Compound & Space group & System & Theory & Remark & Result & lab value \\
\hline
SiO2 & C2 & N substituting for O (site 5 of 5), 4.17% N & GGA-PBE & - & total magnetization of the cell 1 Bohr magnetons; maximum site-projected spin moment 0.283 Bohr magnetons & - \\
ordered InP$_{0.5}$As$_{0.5}$ & P3m1, No. 156 & substitutional germanium impurity at the indium site (next to 3 As and 1 P), substitution level 1/18 & DFT-LDA & - & calculated gap between the highest occupied and lowest unoccupied levels 0.000 eV & - \\
Pb$_2$CGe & R3m, No. 160 & (11$\bar{2}$0)-oriented surface, t$_{film}$ = 4.0 Å & GGA-PBEsol & - & average distance from each atom to its closest neighbor 2.333 Å; distance between the top and bottom atomic planes of the slab 3.278 Å; shortest interatomic distance 2.190 Å & - \\
thenardite (Na$_2$SO$_4$) & Fddd, No. 70 & (001)-oriented surface, t$_{film}$ = 15.6 Å & HSE06@PBE & - & ionisation energy 8.4 eV & - \\
Al$_2$Ga$_2$P$_3$As & Cm, No. 8 & - & GGA-PBEsol & - & mean high-frequency relative permittivity 9.834; static refractive index n(0) averaged over directions 3.136 & - \\
HfSnGeSiO$_8$ & C2, No. 5 & - & MACE-MPA-0 (machine-learned potential) & - & bulk modulus 13 GPa & - \\
Hf2TiN3 & Immm & Ta substituting for Hf, 25% Ta & GGA-PBE & - & lattice parameter along the a axis 3.141 Å; lattice parameter b 4.423 Å; cell length c 9.424 Å; average distance from the dopant site to its 6 nearest neighbors 2.221 Å; relative change in volume per atom -1.516 % & - \\
1T-HfS$_2$ & P$\bar{3}$m1, No. 164 & neutral sulfur interstitial, biaxial ε$_∥$ = -1% on (0001), 27 atoms/cell & r2SCAN meta-GGA & - & calculated largest energy gap near the Fermi level 1.107 eV; calculated gap between the highest occupied and lowest unoccupied levels 1.107 eV & undoped HfS2 (P-3m1): band gap 1.9 eV \\
HgSb2O6 & P-31m & P substituting for Sb, 1 in 6 & HSE06@PBE & - & calculated largest energy gap near the Fermi level 2.175 eV; calculated gap between the highest occupied and lowest unoccupied levels 2.175 eV & - \\
NbRuCoAl & P4mm & (110) surface, 4.3 Å film & GGA-PBE & doubtful & D(E) averaged from about 0.2 eV below to about 0.2 eV above E$_F$ 0.822 states/eV per atom & - \\
rhombohedral BiAlO3 & R3c & (11-20) surface, 10.8 Å film & HSE06@PBE & - & calculated direct gap E$_g$,dir 3.617 eV & - \\
ordered In$_{0.5}$Al$_{0.5}$Sb & R3m, No. 160 & (11$\bar{2}$0)-oriented surface, t$_{film}$ = 6.7 Å & GGA-PBE & - & ionisation energy 4.7 eV & - \\
ordered PtGe$_{0.5}$Si$_{0.5}$ & Pmn2$_1$, No. 31 & - & MACE-MPA-0 (machine-learned potential) & without LO-TO splitting & ω$_{max}$(Γ) 355 1/cm & - \\
Hf$_2$Ti$_2$C$_3$N & R$\bar{3}$m, No. 166 & - & GGA-PBEsol & - & lattice parameter along the a axis 3.142 Å; cell length c 30.68 Å & - \\
La$_6$GaAs & P4/mmm, No. 123 & - & r2SCAN meta-GGA & - & D(E) averaged from about 0.4 eV below to about 0.4 eV above E$_F$ 1.122 states/eV per atom & - \\
cuprite-type Ag$_2$O & - & neutral oxygen vacancy, in the oxygen-rich limit, using a cell of 48 atoms & MACE-MPA-0 (machine-learned potential) & - & ΔE$_f$ 1.1 eV & - \\
thortveitite-type Y$_2$Si$_2$O$_7$ & - & (110)-oriented surface, t$_{film}$ = 5.4 Å & HSE06@PBE & - & ionisation energy 7.4 eV & - \\
TaSe2 & - & Sb substituting for Ta in a sheet, 8.33% Sb & revPBE & - & D(E) averaged from about 0.4 eV below to about 0.4 eV above E$_F$ 0.506 states/eV per atom & - \\
Pb2SSe & R-3m & (11-20) surface, 8.6 Å film & DFT-LDA & - & ionisation energy 4.9 eV & - \\
Ni & - & (001)-oriented surface, t$_{film}$ = 10.4 Å & GGA-PBE & doubtful: it includes the strain energy of another functional's geometry & specific surface energy 2.3 J m⁻² & Ni (Fm-3m): mean surface energy 1.82 J/m² \\
In6N5As & R3 & - & PET-OMAD-S (machine-learned potential) & - & bulk modulus 109 GPa & - \\
Cd2SnS2Se & I4mm & Ga substituting for Sn, 1 in 5 & r2SCAN meta-GGA & doubtful: this method may have relaxed the cell to another structure than the given one & substitution energy E$_{sub}$ -0.4 eV & - \\
L12 PdNi$_3$ & - & (111)-oriented surface, t$_{film}$ = 8.4 Å & GGA-PBE & - & WF 5.0 eV & - \\
2H-WS$_2$ & P6$_3$/mmc, No. 194 & - & rev-vdW-DF2 & - & lattice parameter along the a axis 3.170 Å; cell length c 12.40 Å & a = 3.18 Å (tungstenite) \\
Fe$_4$Co & C2/m, No. 12 & (100)-oriented surface, t$_{film}$ = 6.9 Å & EAM (force field) & - & specific surface energy 1.7 J m⁻² & - \\
CdCl$_2$ & - & neutral cadmium vacancy in a sheet, supercell of 36 atoms & WC & - & WF 8.0 eV & - \\
delta-GaSe & - & 2D sheet, thickness 1 layer & HSE06 hybrid DFT & - & calculated bandgap 3.0 eV & GaSe (P63mc): band gap 3.5 eV (film, 1 layer, 77 K, scanning tunnelling spectroscopy) \\
LaRhSi$_3$ & I4mm, No. 107 & (100)-oriented surface, t$_{film}$ = 6.4 Å & r2SCAN meta-GGA & - & WF 3.9 eV & - \\
YSc$_2$GaN$_4$ & I$\bar{4}$m2, No. 119 & - & PET-OMAD-S (machine-learned potential) & - & volume per atom 12 Å³ per atom & - \\
Li$_2$Ga$_2$SO$_3$ & Pc, No. 7 & - & r2SCAN meta-GGA & doubtful: it includes the strain energy of another functional's geometry & E$_{mix}$ (ref. LiGaO$_2$ and LiGaS$_2$, both Pna21) 63.86 meV per atom & - \\
rhombohedral perovskite LaAlO$_3$ & - & - & LAK & - & hole effective mass m$_h$* harmonically averaged over directions 1.679 m0 & - \\
MgScGaO$_4$ & R3m, No. 160 & (11$\bar{2}$0)-oriented surface, t$_{film}$ = 8.2 Å & GGA-PBEsol & doubtful: the cells may differ in a second way, such as a distortion that only some of them made, so their differences needn't come from the stated change & EA 2.7 eV & - \\